TaHfN (P31m, No. 157) (keeping the TaNbN lattice) was studied in LDA, where its density of states N(E) averaged over approximately EF ± 0.2 eV equals 0.395 states/eV per atom. Within PBE, monoclinic TaTe2 (C2/m, No. 12) (uniaxial [100] strain of -4.5%, laterally clamped) is found to have a density of states N(E) averaged over approximately EF ± 0.2 eV of 0.338 states/eV per atom. Within SCAN, B2 AuZn is found to have a density of states N(E) averaged over approximately EF ± 0.2 eV of 0.224 states/eV per atom. Within r²SCAN, HfW (R-3m, No. 166) is found to have a density of states N(E) averaged over approximately EF ± 0.2 eV of 1.266 states/eV per atom, a ⟨vF⟩ of 4.703 10⁵ m/s and a total energy with respect to the P4/mmm structure of 110.9 meV/atom. MnCuF4 (Cmmm) was studied in r²SCAN, where its density of states N(E) averaged over approximately EF ± 0.2 eV equals 0.328 states/eV per atom, its spin polarisation near the Fermi level equals 100 % and its largest local spin magnetic moment μ_spin equals 3.841 μB. Within GFN1-xTB (tight binding), SnSi4C2Ge3 (Cm, No. 8) is found to have a density of states N(E) averaged over approximately EF ± 0.2 eV of 0.163 states/eV per atom. ZrPt2Se6 (P-3m1, No. 164) (uniaxially strained by -2% along [1-100]) was studied in PBE+D3(BJ), where its density of states N(E) averaged over approximately EF ± 0.2 eV equals 0.147 states/eV per atom, its E_strain equals 3.240 meV/atom and its stress along the uniaxial loading direction (positive for tension) equals -2.399 GPa. Within LDA, BiNb2SbS4 (P-3m1, No. 164) (biaxial ε∥ = +1%, (0001) plane) (remark: doubtful) is found to have a density of states N(E) averaged over approximately EF ± 0.2 eV of 0.234 states/eV per atom. Within WC, SiSbCl (P3m1, No. 156) (remark: doubtful) is found to have a density of states N(E) averaged over approximately EF ± 0.2 eV of 0.246 states/eV per atom. Co2Pt3PdSi3 (Amm2, No. 38) (uniaxially strained by +1.5% along [100]) was studied in PBEsol, where its density of states N(E) averaged over approximately EF ± 0.2 eV equals 0.707 states/eV per atom, its spin polarisation near the Fermi level equals -69.10 %, its largest local spin magnetic moment μ_spin equals 1.035 μB, its E_strain equals 0.680 meV/atom and its stress along the uniaxial loading direction (positive for tension) equals 1.111 GPa. WMoIrPt (Pmm2, No. 25) was studied in PBE, where its density of states N(E) averaged over approximately EF ± 0.2 eV equals 0.507 states/eV per atom and its ⟨vF⟩ equals 5.320 10⁵ m/s. Within PBEsol, AlZrCN (P4/mmm, No. 123) (biaxial ε∥ = -1.5%, (001) plane) is found to have a density of states N(E) averaged over approximately EF ± 0.2 eV of 0.245 states/eV per atom, an E_strain of 8.805 meV/atom and an average in-plane stress (tensile positive) of -8.666 GPa. TaNb3AsP3 (Cm, No. 8) was studied in LDA (remark: doubtful), where its density of states N(E) averaged over approximately EF ± 0.2 eV equals 0.141 states/eV per atom. Within r²SCAN, ZrHfGe2Si2 (C2, No. 5) (uniaxially strained by -2.25% along [001]) is found to have a density of states N(E) averaged over approximately EF ± 0.2 eV of 0.285 states/eV per atom. LuYNi4Si4 (C2/m, No. 12) (biaxial ε∥ = +1.5%, (001) plane) was studied in r²SCAN, where its density of states N(E) averaged over approximately EF ± 0.2 eV equals 0.592 states/eV per atom. Ni2AuSn (Cmcm, No. 63) (biaxial ε∥ = -2.4%, (001) plane) was studied in vdW-DF-C09, where its density of states N(E) averaged over approximately EF ± 0.2 eV equals 0.530 states/eV per atom. ScTiAl2O6 (P-3m1, No. 164) was studied in rSCAN, where its density of states N(E) averaged over approximately EF ± 0.2 eV equals 0.161 states/eV per atom, its spin polarisation near the Fermi level equals 100 % and its largest local spin magnetic moment μ_spin equals 0.869 μB. TaW2Nb2 (I4/mmm, No. 139) was studied in r²SCAN, where its density of states N(E) averaged over approximately EF ± 0.2 eV equals 0.840 states/eV per atom. Within PBE, a freestanding sheet of TiTe2 (+1.2% equibiaxial in-plane strain) is found to have a density of states N(E) averaged over approximately EF ± 0.2 eV of 0.460 states/eV per atom, an E_strain of 1.667 meV/atom and a mean in-plane 2D stress (positive = tensile) of 0.642 N/m. ZrPt3Si3Ge (Pm, No. 6) was studied in PBE, where its density of states N(E) averaged over approximately EF ± 0.2 eV equals 0.443 states/eV per atom. TlAsGe2N4 (I-4) (at 4 GPa) was studied in LDA, where its density of states N(E) averaged over approximately EF ± 0.2 eV equals 0.698 states/eV per atom. CoNiCu (Fmm2, No. 42) was studied in PBE, where its density of states N(E) averaged over approximately EF ± 0.2 eV equals 1.230 states/eV per atom, its ⟨vF⟩ equals 2.656 10⁵ m/s, its spin polarisation near the Fermi level equals -71.43 % and its largest local spin magnetic moment μ_spin equals 1.772 μB. TaTi2VSi4 (Pmm2, No. 25) (keeping the HfTi2VSi4 lattice) was studied in revTPSS, where its density of states N(E) averaged over approximately EF ± 0.2 eV equals 0.609 states/eV per atom. Hg2O (Pn-3m, No. 224) (at p = 1 GPa) was studied in LDA (remark: doubtful), where its density of states N(E) averaged over approximately EF ± 0.2 eV equals 0.233 states/eV per atom. Within r2SCAN+rVV10, HfWS5 (I4mm, No. 107) is found to have a density of states N(E) averaged over approximately EF ± 0.2 eV of 0.461 states/eV per atom. MoZrTi2Si4 (Pmmm, No. 47) was studied in r²SCAN, where its density of states N(E) averaged over approximately EF ± 0.2 eV equals 0.437 states/eV per atom. Ag3Cu3Sn2 (Pmm2, No. 25) was studied in PBEsol, where its density of states N(E) averaged over approximately EF ± 0.2 eV equals 0.263 states/eV per atom. Within PBE, TiMoCN (P3m1) (-1% uniaxial strain along [1-100]) is found to have a density of states N(E) averaged over approximately EF ± 0.2 eV of 0.370 states/eV per atom, an E_strain of 1.537 meV/atom and a stress along the uniaxial loading direction (positive for tension) of -4.659 GPa. Within LDA, FeNi (Pm-3m, No. 221) is found to have a density of states N(E) averaged over approximately EF ± 0.2 eV of 1.647 states/eV per atom, a ⟨vF⟩ of 2.464 10⁵ m/s, a spin polarisation near the Fermi level of -79.67 % and a largest local spin magnetic moment μ_spin of 2.594 μB. Experimentally, FeNi (alloy, Fm-3m) has an ordered moment of 2.6 μB (for Fe, neutron diffuse scattering). B2Al2N3P (Pmm2, No. 25) was studied in rev-vdW-DF2, where its density of states N(E) averaged over approximately EF ± 0.2 eV equals 0.177 states/eV per atom. Within LDA, Cr2OSeI2 (Pmm2, No. 25) is found to have a density of states N(E) averaged over approximately EF ± 0.2 eV of 0.466 states/eV per atom, a spin polarisation near the Fermi level of 96.98 % and a largest local spin magnetic moment μ_spin of 2.946 μB. Within revPBE, a freestanding sheet of Hf3TaS3Se5 (+1% equibiaxial in-plane strain) is found to have a density of states N(E) averaged over approximately EF ± 0.2 eV of 0.291 states/eV per atom.